According to r²SCAN, ScGa in Cmcm (remark: the magnetic order is undecided) has a maximum atomic magnetic moment μ_max of 0.10 Bohr magnetons, a saturation magnetization of 0.05 T, an absolute spin polarisation at the Fermi level of 23 % and an energy gain of the FM state over the most stable alternative spin configuration of 2 meV per magnetic atom.
At the r²SCAN level, Cr2LaSi2C in P4/mmm, No. 123 shows a maximum atomic magnetic moment μ_max of 1.54 Bohr magnetons, a saturation magnetization of 0.00 T, an absolute spin polarisation at the Fermi level of 0.00 % and an energy gain of the FM state over the most stable alternative spin configuration of -11 meV per magnetic atom.
According to r²SCAN, Os2CeB2 in Fddd, No. 70 (remark: the magnetic order is undecided) has a maximum atomic magnetic moment μ_max of 0.54 Bohr magnetons, a saturation magnetization of 0.07 T, an absolute spin polarisation at the Fermi level of 66 % and an energy gain of the FM state over the most stable alternative spin configuration of 1 meV per magnetic atom.
Measurements on ZnFe2O4 (Fd-3m) find an ordered moment of 3 μB (single crystal, for Fe, 6 K, single-crystal neutron diffraction). Measurements on ZnFe2O4 (spinel, Fd-3m) find a saturation magnetisation of 0.276 T (film, nanostructure, sputtered, annealed 300 C in air, nanocrystalline, cation-disordered, field in plane). According to r2SCAN+U, spinel zinc ferrite has a maximum atomic magnetic moment μ_max of 4.01 Bohr magnetons, a saturation magnetization of 0.00 T and an energy gain of the FM state over the most stable alternative spin configuration of -6 meV per magnetic atom.
At the r²SCAN level, NaV3O7 in C2 (remark: the magnetic order is undecided) shows a maximum atomic magnetic moment μ_max of 1.35 Bohr magnetons, a saturation magnetization of 0.17 T and an energy gain of the FM state over the most stable alternative spin configuration of 3 meV per magnetic atom.
According to r²SCAN, Cs3MnH5 in I4/mcm has a maximum atomic magnetic moment μ_max of 3.44 Bohr magnetons, a saturation magnetization of 0.00 T and an energy gain of the FM state over the most stable alternative spin configuration of -7 meV per magnetic atom.
According to r²SCAN, Cr2HgSe3S in Imm2, No. 44 has a maximum atomic magnetic moment μ_max of 2.88 Bohr magnetons, a saturation magnetization of 0.46 T and an energy gain of the FM state over the most stable alternative spin configuration of 11 meV per magnetic atom.
According to r²SCAN, ZnPdGd in Pnma, No. 62 has a maximum atomic magnetic moment μ_max of 7.10 Bohr magnetons, a saturation magnetization of 0.00 T, an absolute spin polarisation at the Fermi level of 0.00 % and an energy gain of the FM state over the most stable alternative spin configuration of -5 meV per magnetic atom.